Q: What does r2SCAN meta-GGA give for HfMoSb₄ (Cm)?
A: The shear modulus is 68 GPa and the Young's modulus is 164 GPa.

Task: estimate the r2SCAN meta-GGA result for the Ba₂AgGa₇(103) surface (P-4m2).
Answer: surface energy 0.79 J/m²

Q: What does G0W0 from r²SCAN give for Ca₃Ga₂O₆ (R-3m) (gap: G0W0)?
A: The computed least direct gap by G0W0, before the exciton is 5.05 eV.

Q: What does HSE06 hybrid DFT give for LaAgZnAs2 (P2/m)?
A: The computed least direct gap is 0.80 eV.

Task: estimate the r²SCAN+rVV10 result for RbPbAsO₄ (Pnma).
Answer: shear modulus 20 GPa and Young's modulus 50 GPa

Task: estimate the r2SCAN meta-GGA result for Ag₂CdZn₃Ga₂Se₈ (P1).
Answer: bulk modulus 59 GPa

Task: estimate the r²SCAN+rVV10 result for Tm₂C₂Te (C2/c).
Answer: shear modulus 44 GPa and Young's modulus 113 GPa

Task: estimate the r2SCAN meta-GGA result for Ti₃MnFe₂Co₂ (R-3m).
Answer: magnetic moment 0.65 μB per atom

Q: What does r²SCAN's bands fitted to HSE06's (with spin-orbit coupling) give for arsenopyrite-type RuSbTe (P21/c)?
A: The band gap of the bands used, in HSE06 with spin-orbit coupling is 1.44 eV.

Task: estimate the r²SCAN, Reuss's bound at 300 K result for wolframite indium niobate.
Answer: Reuss bulk modulus at 300 K by r2SCAN 177.4 GPa
Measurements on it find a bulk modulus of 179 GPa (powder, synchrotron X-ray diffraction under pressure).

Q: What does Eliashberg theory (on r²SCAN's linear response, with PBEsol's spin-orbit correction) give for Na₅Sn₂ (R-3m)?
A: The Sommerfeld coefficient γ in r2SCAN, with any correction for spin-orbit coupling is 5.27 mJ/(mol K²), the superconducting temperature by anisotropic Eliashberg theory in r2SCAN, with any correction for spin-orbit coupling is 0.0 K, the electron-phonon coupling λ in r2SCAN, with any correction for spin-orbit coupling is 0.24, the superconducting temperature by isotropic Eliashberg theory in r2SCAN, with any correction for spin-orbit coupling is 0.0 K, the product of λ and the phonons' mean square energy is 28.6 meV² and the logarithmic mean energy of the phonons that couple in r2SCAN, with any correction for spin-orbit coupling is 7.8 meV.

Q: What does r²SCAN+rVV10 give for the ThRu₂Si₂(001) surface (I4/mmm)?
A: The surface energy is 1.92 J/m².